1. TaNbN2 (space group P3m1): PBEsol heat of formation -0.9 eV per atom
2. InB2Sb3 (space group Imm2): PBE heat of formation 0.4 eV per atom
3. PdFeTe2Se2 (space group P2/m): r2SCAN (remark: doubtful: it includes the strain energy of another functional's geometry) heat of formation -0.2 eV per atom
4. ScTaO4 (space group Cmc21): PBE (remark: doubtful: it includes the strain energy of another functional's geometry) heat of formation -3.0 eV per atom
5. Mg2CdWTe6 (space group I4/m): PBEsol heat of formation 0.1 eV per atom
6. Pb2SrIrO6 (space group Fm-3m): PBE (remark: doubtful: it includes the strain energy of another functional's geometry) heat of formation -1.2 eV per atom
7. Sc4MnSi3 (space group I4/mcm): PBE heat of formation -0.7 eV per atom
8. Cs3RbLi2In2Cl12 (space group R3m): rev-vdW-DF2 (remark: doubtful: it includes the strain energy of another functional's geometry) heat of formation -1.8 eV per atom
9. In2GaB2P5 (space group R3m): PET-OMat-S (machine-learned potential) heat of formation 0.0 eV per atom
10. Pb2Sn2S3Te (space group Pmmm): BLYP (remark: doubtful: it includes the strain energy of another functional's geometry) heat of formation -0.5 eV per atom
11. Ge3Si5 (space group Amm2): r2SCAN (remark: doubtful: it includes the strain energy of another functional's geometry) heat of formation 0.0 eV per atom
12. HfWO5 (space group I4mm): PBE (remark: doubtful: it includes the strain energy of another functional's geometry) heat of formation -2.6 eV per atom
13. InGaAsSb (space group R3m): r2SCAN heat of formation -0.3 eV per atom
14. cubic BaZrO3 (space group Pm-3m), Amm2 starting geometry: r2SCAN (remark: doubtful: it includes the strain energy of another functional's geometry) heat of formation -3.6 eV per atom; vs experimental value: formation enthalpy -1779 kJ/mol, or -3.688 eV/atom (cubic perovskite, powder, 298.15 K, bomb calorimetry)
15. SnCdO2 (space group Cm): rVV10 heat of formation -1.2 eV per atom
16. HfZrNb2O8 (space group P2): r2SCAN heat of formation -3.2 eV per atom
17. Sn3SSeTe (space group I4mm): PBE heat of formation -0.3 eV per atom
18. cubic perovskite CsSnI3: SevenNet-0+D3(BJ) (machine-learned potential) heat of formation -1.2 eV per atom
19. Pt2SiGe (space group Pmc21): PBEsol heat of formation -0.6 eV per atom
20. Hf4AuAgAl6 (space group C2/m): MACE-MPA-0 (machine-learned potential) heat of formation -0.4 eV per atom
21. AuAsZr2O6 (space group P4/mmm): MACE-MPA-0 (machine-learned potential) heat of formation -1.8 eV per atom
22. Fe3CoPt2 (space group P3m1): PET-OMat-S (machine-learned potential) heat of formation 0.0 eV per atom
23. KBiHf2O6 (space group I-42m): LDA (remark: doubtful: it includes the strain energy of another functional's geometry) heat of formation -2.9 eV per atom
24. Sr3Bi4 (space group Fdd2): SevenNet-0 (machine-learned potential) heat of formation -0.7 eV per atom
25. Mn3Fe9O16 (space group Pmm2): PBE+U heat of formation -1.8 eV per atom
26. WC-type HfN: PBEsol heat of formation -1.6 eV per atom; vs experimental value: HfN (Fm-3m): formation enthalpy -374 kJ/mol (298 K)
27. β-Sn3N4 (space group P63/m): PBE heat of formation 0.3 eV per atom
28. Mn2HfSnO6 (space group R3): r2SCAN (remark: doubtful: it includes the strain energy of another functional's geometry) heat of formation -2.5 eV per atom
29. FeRu (space group Fd-3m): r2SCAN (remark: not the ground state; doubtful: it includes the strain energy of another functional's geometry) heat of formation 0.2 eV per atom
30. BAlN2 (space group P-4m2): r2SCAN (remark: doubtful: it includes the strain energy of another functional's geometry) heat of formation -1.1 eV per atom
31. Fe2OS (space group R-3m): vdW-DF (remark: not the ground state) heat of formation -0.7 eV per atom
32. ThZnSe3 (space group Cmcm): PBEsol heat of formation -1.2 eV per atom